Calculated properties

Compound  Space group  Case  Functional  Result  experiment
full-Heusler SnVNi2  -  -  rev-vdW-DF2  ΔHf -0.13 eV atom⁻¹  -
rock-salt CrN  Fm-3m  -  r²SCAN  elastic modulus C33 608 GPa; elastic modulus C44 161 GPa; elastic modulus C66 161 GPa  -
alpha-ThSi2-type LaSi2  I41/amd  -  r2SCAN+rVV10  theoretical VBM–CBM gap 0.00 eV  band gap 0 eV (a metal, no gap)
wurtz-kesterite SnZnLi2Se4  -  -  B3LYP  theoretical VBM–CBM gap 2.74 eV  band gap 1.87 eV (monoclinic)
B11 TiAu  P4/nmm  -  HSE06+D3  lattice parameter a 3.233 angstrom; c lattice constant 6.063 angstrom  a = 3.335, c = 6.028 Å
B20 ReSi  -  -  PET-OMATPES (a learned potential that was trained on r2SCAN), at its own relaxed structure and not DFT's  volume per atom 13.6 Å^3/atom  volume 13.61 Å³/atom (diffraction)
UB4  P4/mbm, #127  -  r2SCAN, corrected for spin-orbit coupling  ΔHf -0.57 eV atom⁻¹  formation enthalpy -245.7 kJ/mol (298 K)
alpha-La2S3  -  -  PBE0  theoretical VBM–CBM gap 2.43 eV  La2S3 (phase not stated): band gap 2.77 eV
Au2V  Cmcm, #63  -  HSE06  volume per atom 17.0 Å^3/atom  volume 15.93 Å³/atom (diffraction)
hexagonal CrH  P63/mmc  -  r²SCAN  compression modulus 83 GPa  bulk modulus 248 GPa (298 K, DAC XRD compression)
bismite (Bi2O3)  -  -  rVV10  ΔHf -1.37 eV atom⁻¹  formation enthalpy -573.9 kJ/mol, or -1.19 eV/atom
alpha-BeSO4  -  -  PBE  lattice parameter a 4.606 angstrom; c lattice constant 6.976 angstrom  a = 4.493, c = 6.894 Å (tetragonal)
ThSi  Pnma, #62  -  HSE06+D3  ΔHf -0.86 eV atom⁻¹  formation enthalpy -30.6 kcal/mol (298 K)
SrLiBO3  P21/c, #14  -  HSEsol  theoretical VBM–CBM gap 6.23 eV  SrLiBO3 (P21/c): optical gap 5.81 eV (powder, sol-gel phosphor host, Gd-doped samples studied, diffuse reflectance)
NaInSe2  R-3m  on the r2SCAN structure  HSE06  theoretical direct band gap 2.11 eV  -
CsCl-type CsBr  -  -  vdW-DF-cx  νTO(Γ) 74.5 cm⁻¹  zone-centre TO phonon 73 cm⁻¹ (CsCl type, infrared reflectivity oscillator fit)